Calculated properties

Task: estimate the EAM (force field) result for Ti₆PdAu in No. 200 (remark: without LO-TO splitting).
Answer: top zone-centre optical mode 385 cm^-1

Q: What does r2SCAN+rVV10 give for K₂ScSbTe₄ in No. 10 (remark: doubtful: it includes the strain energy of another functional's geometry)?
A: The ΔEf is -1.0 eV/atom.

Q: What does DFT (r2SCAN) give for Zr₂N₂Se in No. 194 ((0001)-plane biaxial strain: +1%, cell clamped out of plane)?
A: The E_strained − E_unstrained is 3.738 meV/atom and the mean in-plane stress σ∥ (positive = tensile) is 3.788 GPa.

Q: What does DFT (r2SCAN) give for magnesium metavanadate in No. 12 (remark: without LO-TO splitting)?
A: The top zone-centre optical mode is 1016 cm^-1.
Experiment gives MgV2O6 (C2/m) a highest zone-centre phonon of 922 cm⁻¹ (monoclinic brannerite-type, powder, 300 K, Raman).